Simulation summary

* monoclinic tungsten trioxide in P2₁/c, #14: r2SCAN meta-GGA (remark: doubtful: the cell's symmetry or starting geometry may have kept it from a lower structure) frequency of the lowest Γ-point optical mode (negative values denote imaginary frequencies) -29.87 cm⁻¹
* rhombohedral ordered In₀.₅Al₀.₅N in R3m, #160, under biaxial strain of +1.5% in the (101̄0) plane: HSE06 hybrid DFT calculated energy gap 1.74 eV; vs experiment: In0.5Al0.5N (alloy, wurtzite, P63mc): optical gap = 2.56 eV (film, sputtered on sapphire, degenerate n-type 10^20-10^21 cm-3, Burstein-Moss shifted)
* LaAuO2 in R-3m, at 12 GPa: r2SCAN meta-GGA volumetric change -8.964 %
* orthorhombic CGe in I2₁2₁2₁, #24: DFT (PBEsol) calculated energy gap 0.00 eV
* rhombohedral Ti₂CuAl₃ intermetallic in R3̄m, #166, under biaxial strain of +1.5% in the (112̄0) plane: r2SCAN meta-GGA εzz (z normal to the (112̄0) plane) -0.691 %
* CdIrNiPb in F-43m: DFT (PBEsol) ΔEf 0.29 eV/atom
* tetragonal TiMo₂Ru₃ intermetallic in P4/mmm, #123: r2SCAN+SOC electronic DOS in a window of about ±0.2 eV centered on the Fermi energy 0.815 states/eV per atom
* trigonal HgZn₅S₃Te₃ in P3m1, #156: PET-OMAD-S (machine-learned potential) (remark: without LO-TO splitting) highest phonon wavenumber at q = 0 (without LO–TO splitting) 316 cm⁻¹
* trigonal barium vanadium bismuth oxide (BaVBiO₆) in P312, #149: DFT (PBEsol) calculated Eg^dir 1.044 eV
* AgZn2 in P-3m1: DFT (PBEsol) (remark: without LO-TO splitting) highest phonon wavenumber at q = 0 (without LO–TO splitting) 189 cm⁻¹
* tetragonal MgPb₂S₂Se in I4/mmm, #139: HSE06 hybrid DFT calculated Eg^dir 1.683 eV
* cubic HfTiMoZn intermetallic in F4̄3m, #216: DFT (PBEsol) average volume per atom 16.4 Å^3/atom
* Sn6Se2TeS3 in C2: r2SCAN meta-GGA (remark: doubtful: the cells may differ in a second way, such as a distortion that only some of them made, so their differences needn't come from the stated change) D_calc 5.508 g/cc, mean nearest-neighbor separation 2.767 Å
* rhombohedral ordered Sc₀.₂Ga₀.₄Al₀.₄N in R3m, #160, under biaxial strain of +1% in the (0001) plane: r2SCAN meta-GGA average volume per atom 11.8 Å^3/atom
* tetragonal Fr₂PIBr₄ in I4mm, #107: HSE06 hybrid DFT ΔEf -1.11 eV/atom
* moganite (SiO2) in C2/c, +3% biaxial strain in the (100) plane: HSE12s (remark: doubtful) calculated energy gap 7.85 eV; vs experiment: unstrained SiO2 (phase not stated): band gap = 9.0 eV (indirect)
* rhombohedral HgInPTe in R3m, #160: WC electronic DOS in a window of about ±0.2 eV centered on the Fermi energy 0.046 states/eV per atom
* PtAg2Au in P4/mmm: EAM (force field) (remark: doubtful: the cell and its end members may not have kept one structure) E_mix (ref. PtAg₃ and PtAu₃, both Pm3̄m) -26.52 meV/atom
* rhombohedral ordered In₁.₅Al₀.₅Te₃ in R3, #146: DFT (PBEsol) ΔEf -0.24 eV/atom
* hexagonal yttrium indium gallium oxide (YIn₂GaO₆) in P6̄m2, #187: r2SCAN meta-GGA electron band mass 0.25 m0
* Cs3RbAu2HCl in Pm: r2SCAN meta-GGA average volume per atom 41.9 Å^3/atom
* hexagonal yttrium palladium aluminum germanide (Y₃PdAl₃Ge₂) in P6̄2m, #189: DFT (PBEsol) bulk modulus B 96 GPa
* hexagonal Ta₂SiC in P6₃/mmc, #194: SevenNet-0 (machine-learned potential) frequency of the lowest Γ-point optical mode (negative values denote imaginary frequencies) 60.37 cm⁻¹
* monoclinic ordered Mg₀.₂₅Hg₀.₂₅Zn₀.₂₅Cd₀.₂₅Te in Cm, #8, under biaxial strain of -3% in the (010) plane: HSE06 hybrid DFT average volume per atom 32.3 Å^3/atom
* trigonal barium calcium hydride (Ba₂CaH₆) in P3̄m1, #164: DFT (PBEsol) frequency of the lowest Γ-point optical mode (negative values denote imaginary frequencies) -296.0 cm⁻¹, ε∞ (isotropic average) 5.031, static refractive index n(0) averaged over directions 2.243, birefringence (ne − no) 0.104
* BaCrNiAs2 in I-4m2: PET-OMat-S (machine-learned potential) (remark: without LO-TO splitting) highest phonon wavenumber at q = 0 (without LO–TO splitting) 277 cm⁻¹
* rhombohedral potassium dichloroargentate in R3̄m, #166: DFT (PBEsol) average volume per atom 36.9 Å^3/atom
* La2PdZnAs2O2 in P-4m2, +0.8% biaxial strain in the (110) plane: DFT (PBEsol) (remark: without LO-TO splitting) highest phonon wavenumber at q = 0 (without LO–TO splitting) 426 cm⁻¹
* B6P in R-3m, at 5 GPa: HSEsol (remark: doubtful: the k-points may have missed a band edge, or a crossing of bands) calculated energy gap 3.39 eV; vs experiment: B6P (R-3m) at ambient pressure: band gap = 3.35 eV
* tetragonal Hf₂TiSiO₈ in I4̄m2, #119, at a pressure of 3 GPa: HSE06 hybrid DFT calculated energy gap 5.58 eV
* orthorhombic chlorotrifluoromethane in Cmc2₁, #36, at a pressure of 6 GPa: MACE-MPA-0+D3(BJ) (machine-learned potential) (remark: without LO-TO splitting) highest phonon wavenumber at q = 0 (without LO–TO splitting) 1073 cm⁻¹
* rhombohedral Ga₇P₆As in R3m, #160: DFT (PBEsol) (remark: without LO-TO splitting) highest phonon wavenumber at q = 0 (without LO–TO splitting) 383 cm⁻¹